DFT results

With PET-OMat-S (machine-learned potential), we obtain for AgPbAlAs2 [Pmmm] a V/N of 28.0 Å³/atom. When unstrained SiO2 (P6222) is measured, the volume is 13.23 Å³/atom (diffraction). Calculations on hexagonal silicon dioxide (SiO2) [P6222] (+1% uniaxial strain parallel to [0001]) with GGA-PBEsol yield a V/N of 13.9 Å³/atom. With GGA-PBE, we obtain for triclinic Ag2InAlO4 [P1] a V/N of 13.3 Å³/atom. Calculations on orthorhombic Zr3TiO8 [Pmm2] with DFT-LDA yield a V/N of 10.5 Å³/atom. With PET-MAD-S 1.6 (machine-learned potential), we obtain for tetragonal TiNbRu2 [P4/mmm] a V/N of 15.4 Å³/atom. With GGA-PBEsol, we obtain for trigonal Ga2InP3 [P3m1] (-1.5% (0001) biaxial strain) a V/N of 21.3 Å³/atom. Calculations on monoclinic GeSiN2O [Cc] with MACE-MPA-0 (machine-learned potential) yield a V/N of 13.2 Å³/atom. Calculations on rhombohedral LaNaO2 [R-3m] (at p = 10 GPa) with revPBE+D3(BJ) yield a V/N of 17.9 Å³/atom. In experiments on unstrained SiC (24-layer polytype, R3m), the volume is 10.37 Å³/atom (diffraction). With non-SCC DFTB (tight binding), we obtain for B1 silicon carbide (+1% (001) biaxial strain) a V/N of 11.6 Å³/atom. With PBE+D3(BJ), we obtain for trigonal AlB2N3 [P3m1] a V/N of 8.8 Å³/atom. With r²SCAN, we obtain for Pb3Sn3STe5 [Pmmm] a V/N of 32.4 Å³/atom. Calculations on Ge2As2Te5 [P-3m1] (P-3m1 order with 0% unlike pairs) with rev-vdW-DF2 yield a V/N of 27.1 Å³/atom. With PET-MAD-S 1.6 (machine-learned potential), we obtain for tetragonal HfCrFe2 [P4/mmm] (-1.2% uniaxial strain parallel to [001]) a V/N of 12.9 Å³/atom. Calculations on monoclinic Ni3Sn2Sb2 [Cm] (-1.6% (001) biaxial strain) with GGA-PBEsol yield a V/N of 17.5 Å³/atom. As measured, YTaO4 (P2/c) has a volume of 12.25 Å³/atom (diffraction). Calculations on tetragonal yttrium tantalate (YTaO4) [I-4m2] with GGA-PBE yield a V/N of 15.0 Å³/atom. Calculations on monoclinic InGaN2 [Cm] (-1.5% uniaxial strain parallel to [100]) with GFN1-xTB (tight binding) yield a V/N of 14.8 Å³/atom.